SSeSn₂ (100) in Pmn2₁, orthorhombic, 6.2 Å film | PBE | valence band maximum below the vacuum level: 5.11 eV
calcite CaCO3 in R-3c, neutral O vacancy, 40-atom cell, from the pure elements | MACE-MPA-0 (machine-learned potential) | defect formation energy: 5.40 eV
2H-Se₂W | LDA | cell volume per atom: 19.7 Å^3/atom; vs lab value: volume = 20.26 Å³/atom (diffraction)
ZrTiInN in P-6m2, (11-20) surface, 4.8 Å film | r²SCAN (remark: doubtful: it includes the strain energy of another functional's geometry) | specific surface energy: 1.69 J/m^2
AlAs₂Ga₃Sb₂ in Fmm2, orthorhombic | PET-OMat-S (machine-learned potential) | Voigt–Reuss–Hill shear modulus: 33.19 GPa | polycrystalline Young's modulus (Hill): 82.18 GPa | Γ-point frequency of the computational cell's topmost phonon branch: 315.7 cm-1 | formation energy referenced to the P-4m2 phases of Al₂SbAs and Ga₂SbAs: 1.141 meV atom⁻¹ | Poisson's ratio (Hill): 0.238 | estimated Vickers hardness (empirical correlation): 5.011 GPa
Mo₂NbS₈W in P-6m2, hexagonal | PBE+D3(BJ) | cell volume per atom: 17.6 Å^3/atom
Ag₄CsI₆Rb in Amm2, orthorhombic | HSE06 | calculated band-gap energy: 3.33 eV
B2 IrY (110), 19.1 Å film | PBEsol | specific surface energy: 1.63 J/m^2
CdPb in P-6m2, (11-20) surface, 5.1 Å film | PET-OMat-S (machine-learned potential) | specific surface energy: 0.24 J/m^2
CoFe (010) in Cmme, orthorhombic, 7.9 Å film | WC | DOS within ~0.2 eV of EF: 1.062 states/eV per atom | electron spin polarization in an energy window around EF: -70.94 % | maximum site-projected spin moment: 2.778 μB
BrCd₂Cl₃ in P3m1, trigonal | PBE+D3(BJ) | cell volume per atom: 26.0 Å^3/atom
epsilon-FeSi-type NiSi (001), 6.8 Å film | vdW-DF-cx | DOS within ~0.2 eV of EF: 0.391 states/eV per atom
TaW, (010) slab, about 12 Å thick ({110} on the underlying cubic axes), with Mo for the outermost Ta | PBE | nearest-neighbor distance averaged over all atoms: 2.723 Å | distance between the outermost atomic planes: 9.057 Å | nearest-neighbour separation between a substitutional atom and the host film: 2.714 Å
theta-TaN in P-6m2, O substituting for N, 25% O | PBEsol | unit cell dimension a: 2.918 Å | lattice parameter c: 2.911 Å | doped-site bond distance d_avg, averaged over the 6 nearest neighbours: 2.240 Å | change in average atomic volume: 0.741 %
CuPt-ordered Ga2PAs in R3m, (11-20) surface, 9.8 Å film | PBE | calculated lowest direct bandgap: 1.106 eV; vs lab value: GaP0.5As0.5 (alloy, F-43m): smallest direct gap = 2.04 eV (polycrystal, 1e+17 carriers per cm³, 300 K, electroreflectance)
HfGe2Si3N8 in Cm | revTPSS (remark: doubtful: it includes the strain energy of another functional's geometry) | formation energy referenced to the Imm2 phases of Ge₃Si₃N₈ and Hf₃Si₃N₈: 69.37 meV atom⁻¹
HfO₈TiZr₂ in Fmm2, orthorhombic, fluorine on the oxygen site (F_O) (4-fold site), 1 in 16 | r2SCAN+D3(BJ)-ATM (remark: doubtful: differences from other cells or methods may come from unequal k-meshes, smearings or other settings) | maximum site-projected spin moment: 0.652 μB
HfSe₂Te₂Zr in P2/m, monoclinic | r²SCAN | DOS within ~0.2 eV of EF: 0.157 states/eV per atom
N₃TiVZr in P-3m1, trigonal, sulfur on the nitrogen site (S_N) (next to 6 Zr), 16.7% S | WC | DOS within ~0.4 eV of EF: 0.650 states/eV per atom
Bi₂HgSr₂ in Ibam, orthorhombic | PBEsol | D_calc: 7.590 g/cm^3 | nearest-neighbor distance averaged over all atoms: 3.104 Å | unit cell dimension a: 7.093 Å | b-axis length: 13.94 Å | lattice parameter c: 7.027 Å | average distance from Sr to its 8 nearest neighbors: 3.460 Å
AsIn₅P₄ (100) in I-4m2, tetragonal, 6.4 Å film | MACE-MPA-0 (machine-learned potential) | specific surface energy: 0.55 J/m^2
BiGa₂O₆Y in R3, rhombohedral | PBE | cell volume per atom: 12.1 Å^3/atom
C₃Si₅ in Pm, monoclinic, neutral silicon-site vacancy (V_Si) (site 3 of 5), 32-atom cell | PBEsol | displacement d_max of the most displaced host atom: 0.466 Å
wurtzite GaAs in P63mc, (10-10) surface, 13.8 Å film | PET-OMAD-S (machine-learned potential) | specific surface energy: 0.56 J/m^2; vs lab value: GaAs (F-43m): surface energy = 0.76 J/m² (single crystal, (110) face, double cantilever beam)